r²SCAN run on WMoSi4 (P4/mmm) finished: formation energy from the elements = -0.39 eV/atom
GGA-PBE run on Ti5SnS4 (P-6m2) finished: volume = 15.9 Å3/atom
GGA-PBE run on Ca2Pt2Ge (C2/c) finished: density = 8.38 g/cc, energy relative to competing phases = -41 meV per atom, crystal binding energy relative to isolated atoms = 4.67 eV/atom, density of states at the Fermi level = 0.50 per eV per atom
r²SCAN run on KLaPdO4 (P4/nmm) finished: magnetic moment per atom = 0.00 μ_B/atom
r²SCAN run on ScZrSi2 (Pmn21) finished: density = 4.48 g/cc, energy relative to competing phases = 19 meV per atom, crystal binding energy relative to isolated atoms = 5.67 eV/atom, density of states at the Fermi level = 0.46 per eV per atom
r2SCAN+U run on Co3MnO4 (I-42m) finished: density = 5.05 g/cc, energy relative to competing phases = 9 meV per atom
r²SCAN run on MnCo3C (Pm-3m) finished: magnetic moment per atom = 1.54 μ_B/atom
r2SCAN+U run on FrFeF3 (C2) finished: calculated lowest direct bandgap = 3.10 eV
r²SCAN run on BaBiF6 (C2) finished: clamped-ion permittivity ε∞ computed with the r2SCAN functional = 3.09
r²SCAN run on β-SbO2 (C2/c) finished: modulus of rigidity (G) = 75 GPa, Young's modulus = 181 GPa
r²SCAN run on MoBe(010) (Cmcm) finished: work function Φ = 4.99 eV
r2SCAN+D3 run on NbNBr (Pmmn) finished: magnetic moment per atom = 0.00 μ_B/atom
r2SCAN+rVV10 run on CsLaHgS3 (Cmcm) finished: formation energy from the elements = -1.56 eV/atom
r2SCAN+rVV10 run on Gd4SbSe3 (I4/mmm) finished: density = 7.91 g/cc, energy relative to competing phases = 15 meV per atom, crystal binding energy relative to isolated atoms = 5.39 eV/atom, density of states at the Fermi level = 0.52 per eV per atom
r²SCAN run on LaYS3 (Fddd) finished: density = 3.76 g/cc, energy relative to competing phases = 109 meV per atom, crystal binding energy relative to isolated atoms = 5.75 eV/atom
GGA-PBE run on CePtSi (I4_1md) finished: calculated energy band gap = 0.00 eV; vs lab value: band gap 0 eV (a metal, no gap)
PET-MAD, by classical dynamics at 300 K run on rhabdophane-type LaPO4, temperature: 1200 finished: linear CTE at 300 K (MD, universal potential) = 5.1 10⁻⁶/K
r2SCAN+U run on CoFeSiO4 (Imma) finished: largest atomic magnetic moment = 3.50 μB, Js = 1.18 T, energy gain of the FM state over the most stable alternative spin configuration = 1 meV per magnetic atom
r2SCAN+rVV10 run on NpB2O6 (C2) (remark: the magnetic order is undecided) finished: largest atomic magnetic moment = 0.78 μB, Js = 0.00 T, energy gain of the FM state over the most stable alternative spin configuration = 0.0 meV per magnetic atom
r²SCAN run on TiWN2 (P6_3/mmc) finished: magnetic moment per atom = 0.00 μ_B/atom
r²SCAN run on Fe3Cr5S12 (P-1) finished: largest atomic magnetic moment = 3.66 μB, Js = 0.32 T, magnitude of the spin polarisation of the Fermi-level density of states = 33 %, energy gain of the FM state over the most stable alternative spin configuration = -145 meV per magnetic atom
r2SCAN+rVV10 run on Cs2HgSnTe4 (I-42m) finished: formation energy from the elements = -0.73 eV/atom
HSE06 run on Ruddlesden-Popper Cs2CdCl4 finished: calculated lowest direct bandgap = 5.06 eV
r²SCAN run on Dion–Jacobson RbSr2Nb3O10 finished: formation energy from the elements = -3.06 eV/atom